Simulation summary

We ran DFT (r2SCAN) on CaAl intermetallic (Cmcm, orthorhombic) and found that its width of the hyperbolic range of photon energy is 0.50 eV, its chroma C* is 4, its lightness L* is 81, its redness a* is 1, its yellowness b* is 4 and its least plasma energy over polarisations is 2.42 eV. We ran r²SCAN, of the electrons alone, at long wavelengths on CsLi2BaCl5 (cesium lithium barium chloride) (P4/mmm, tetragonal) and found that its birefringence is 0.014 and its refractive index is 1.657. When Li2PbSn2 intermetallic (Cmmm, orthorhombic) (compare: mixture) is calculated with DFT (LDA), the theoretical band gap in LDA is 0.00 eV. We ran a fit to the RPA's screening (on r²SCAN's bands) on Cs2RbHgH4F (I4/mcm, tetragonal) and found that its inverse range of the screening is 1.19 Å⁻¹. We ran DFT (r2SCAN) on Na3La3Sn2S8 (sodium lanthanum tin sulfide) (R3m, rhombohedral) and found that its density is 3.96 g/cm³, its energy above competing phases is 10 meV/atom and its cohesive energy is 4.53 eV/atom. When MgRh2In intermetallic (Fm-3m, cubic) is calculated with DFT (r2SCAN), the net magnetic moment is 0.00 μB/atom. We ran DFT (r2SCAN) on YMgPb intermetallic (I4/mmm, tetragonal) and found that its net magnetic moment is 0.00 μB/atom. When MoP2 (molybdenum phosphide) (P63/mmc, hexagonal) is calculated with DFT (r2SCAN), the formation energy is -0.53 eV/atom. When Sr4N2HCl (R-3m, rhombohedral) is calculated with DD-r²SCANH with spin-orbit coupling, the theoretical band gap is 3.53 eV. We ran DFT (PBEsol) on Rb2AgRhBr6 (rubidium silver rhodium bromide) (P-3m1, trigonal) and found that its density is 4.58 g/cm³. When CsBa2GeS4Cl (P21/c) is calculated with r²SCAN+rVV10, the volume is 29.0 Å³/atom. We ran r²SCAN with independent particles and HSE06's gap, where absorption reaches 1 per μm on Sn2ClF3 (P213, cubic) and found that its photon energy at which absorption reaches 1 per μm is 4.58 eV. When NbSeS2 (P21/m, monoclinic) is calculated with r²SCAN+rVV10, the volume is 19.2 Å³/atom. When Cu2Al2Se3S (C2, monoclinic) is calculated with hybrid DFT (HSE06), the theoretical band gap is 2.46 eV. We ran B3LYP on TaO(PO4) (Cc, monoclinic) and found that its formation energy is -2.80 eV/atom. We ran r²SCAN+D4 on PoS2 (R-3m, rhombohedral) and found that its volume is 26.8 Å³/atom. We ran G0W0 with spin-orbit coupling on Tl3InBrCl3 (R3m, rhombohedral) and found that its theoretical band gap is 2.79 eV. We ran hybrid DFT (HSE06) on matlockite (PbClF) (P4/nmm, tetragonal) and found that its theoretical least direct gap is 4.59 eV. As measured, it has a band gap of 5.2 eV (single crystal, reflection spectroscopy). We ran DFT (r2SCAN) on Y2MnH6 (yttrium manganese hydride) (Fm-3m, cubic) and found that its density is 4.77 g/cm³, its cohesive energy is 3.39 eV/atom and its states at Fermi level is 0.238 per eV per atom. We ran DFT (r2SCAN) on Ba2Nb5O9 (barium niobium oxide) (P4/mmm, tetragonal) and found that its volume is 13.4 Å³/atom. Experiment gives it a volume of 13.29 Å³/atom (diffraction). We ran DFT (r2SCAN) on CaIn4P4 (P-3m1) and found that its formation energy is -0.57 eV/atom. We ran r²SCAN+rVV10 with independent particles and HSE06's gap, at long wavelengths on SrTiCl6 (strontium titanium chloride) (R-3, rhombohedral) and found that its long-wave birefringence by independent particles is 0.002 and its long-wave refractive index by independent particles is 1.97. When BiGaO3 (Cm) is calculated with DFT (r2SCAN), the formation energy is -1.67 eV/atom. When NaMo6Te8 (sodium molybdenum telluride) (R-3, rhombohedral) is calculated with DFT (r2SCAN), the density is 7.02 g/cm³, the energy above competing phases is 12 meV/atom, the cohesive energy is 3.91 eV/atom and the states at Fermi level is 0.39 per eV per atom.